Computed values

With PBEsol, we obtain for face-centered cubic Al (+1% strain along [110], no Poisson relaxation) a ⟨d_NN⟩ of 2.839 angstrom, a shortest center-to-vertex distance in the Al coordination polyhedron of 2.839 angstrom and a d_max from Al to its first coordination shell of 2.867 angstrom.
With r²SCAN+rVV10, we obtain for tetragonal AlScIn2N4 in I-4m2 an electron effective mass m* of 0.18 mₑ.
Calculations on marcasite-type FeSe2 with GLLB-SC yield a computed band gap of 0.89 eV. In experiments on it, the band gap is 1.0 eV (orthorhombic).
With PET-OMAD-S (machine-learned potential), we obtain for tetragonal SrSi2 a Hill-averaged shear modulus G_H of 37.87 GPa, a VRH Young's modulus of 92.39 GPa, an elastic constant C11 of 84.50 GPa, an elastic constant C12 of 32.37 GPa, an elastic constant C13 of 29.79 GPa and an elastic constant C33 of 157.2 GPa.
Calculations on beta1-Cu3Al in Fm-3m (biaxial ε_∥ = +1.6%, (001) plane) with AM05 yield a DOS within ~0.2 eV of E_F of 0.264 states/eV per atom, a Fermi-surface average of v_F of 11.84 10⁵ m/s, an elastic strain energy of 0.588 meV/atom and a direction-averaged in-plane stress σ_ip (positive for tension) of 0.197 GPa.
Calculations on trigonal TaWSi in P3m1 (fixed TaNbSi cell) with PBEsol yield a bulk resistivity at room temperature of 36.3 uOhm cm.
Calculations on InAlPAs in P3m1 (-1.2% biaxial strain in the (0001) plane) with PBEsol yield a lattice parameter along the a axis of 4.030 angstrom, a lattice parameter c of 6.737 angstrom, a density of 4.341 g/cm3, a ⟨d_NN⟩ of 2.425 angstrom, a shortest center-to-vertex distance in the As coordination polyhedron of 2.463 angstrom and a d_max from As to its first coordination shell of 2.627 angstrom.
With PET-OMAD-S (machine-learned potential), we obtain for hexagonal PtPb a Hill-averaged shear modulus G_H of 21.93 GPa, a VRH Young's modulus of 61.21 GPa, an elastic constant C11 of 110.7 GPa, an elastic constant C12 of 91.88 GPa, an elastic constant C13 of 74.12 GPa and an elastic constant C33 of 194.1 GPa.
Calculations on ZrPtSi in F-43m with PBEsol yield a density of 9.353 g/cm3, a ⟨d_NN⟩ of 2.627 angstrom, a lattice parameter along the a axis of 6.067 angstrom and an average nearest-neighbor distance at the 4-coordinate Zr site of 2.627 angstrom.
Calculations on AlBP2 in P3m1 (-1% biaxial strain in the (11-20) plane) with PBEsol yield a Hill-averaged shear modulus G_H of 72.24 GPa, a VRH Young's modulus of 179.3 GPa, an elastic strain energy of 2.777 meV/atom, a direction-averaged in-plane stress σ_ip (positive for tension) of -2.833 GPa and a VRH Poisson's ratio of 0.241.
With PBEsol, we obtain for CrB-type CaSi (biaxial ε_∥ = +1.6%, (001) plane) an atomic volume of 23.6 Å^3/atom. Experiment gives unstrained CaSi (Cmcm) a volume of 24.22 Å³/atom (diffraction).
With PET-OMAD-S (machine-learned potential), we obtain for zinc-blende CdS (biaxial ε_∥ = +1.5%, (001) plane) an atomic volume of 24.9 Å^3/atom. Experimentally, unstrained CdS (F-43m) has a volume of 24.81 Å³/atom (diffraction).